Simulation summary

Crystal & Space group & System & Theory & Remark & Result & experiment \\
\hline
TiMo2Cu & F-43m & - & r2SCAN & - & cell volume per atom 14.8 Å^3/atom & - \\
Hg4MgSe5 & R3m & - & PET-MAD-S 1.6 (machine-learned potential) & - & minimum optical phonon frequency ω_min at the Γ point (imaginary modes negative) 17.66 cm-1 & - \\
Ti3ZrHf2N6 & C2/m & [100] axis strained uniaxially by -0.8% & r2SCAN & - & first-shell Hf bond distance (max.) 2.224 Å; average Poisson strain 0.202 % & - \\
Pb6STe5 & C2/m & - & PBEsol & - & heat of formation -0.39 eV per atom & - \\
SnGe2 & P-3m1 & - & PET-MAD-S 1.6 (machine-learned potential) & metallic, and in good metals electrons carry most of the heat; the lattice part leaves out scattering by electrons, so may be too high & average κ_L at 300 K 18.87 W/m·K; in-plane (⊥ c) lattice thermal conductivity at 300 K 20.22 W/m·K; lattice thermal conductivity κ_L along c at 300 K 16.19 W/m·K; orientation-averaged phonon thermal conductivity at 300 K for isotopically pure material 20.32 W/m·K & - \\
rock salt cadmium oxide & - & biaxially strained by -1.6% in the (001) plane & PBEsol & - & DOS within ~0.2 eV of E_F 0.154 states/eV per atom; average Fermi velocity 2.382 10⁵ m/s; E(ε) − E(0) 4.973 meV/atom; ⟨σ_∥⟩ (tension positive) -3.886 GPa & - \\
WC-type ruthenium monoboride & - & - & PBEsol & - & cell volume per atom 9.9 Å^3/atom & - \\
SrAl2P2 & R-3m & - & r2SCAN & - & calculated VBM–CBM gap 0.33 eV & - \\
lead thiosilicate & Ama2 & - & PET-OMAD-S (machine-learned potential) & - & heat of formation -0.62 eV per atom & - \\
MnCaBrCl5 & P1 & - & rVV10 & - & heat of formation -1.60 eV per atom & - \\
Sn2Se & Cmcm & at a pressure of 2 GPa & LDA & - & minimum optical phonon frequency ω_min at the Γ point (imaginary modes negative) -33.72 cm-1 & - \\
MoTiSSe3 & P3m1 & biaxially strained by +0.8% in the (0001) plane & vdW-DF-cx & - & DOS within ~0.2 eV of E_F 0.354 states/eV per atom & - \\
CdCa2I2Br4 & C2/m & - & r2SCAN+D3(BJ) & - & directional harmonic mean hole mass ⟨1/m_h*⟩⁻¹ 1.046 mₑ; highest Γ-point phonon frequency of the simulation cell 234.1 cm-1; energy relative to the composition-weighted average of Ca2CdI6 and Ca2CdBr6 in their C2/m forms 7.039 meV/atom & - \\
monoclinic ZrO2 & P21/c & - & LDA (VWN) & - & calculated VBM–CBM gap 3.53 eV & band gap 5.5 eV \\
Nb2TaN3 & Imm2 & - & PBEsol & doubtful: two programs disagree under PBEsol & heat of formation -1.30 eV per atom & - \\
InGaAl3N5 & Imm2 & - & r2SCAN & - & effective mass of electrons 0.39 mₑ & - \\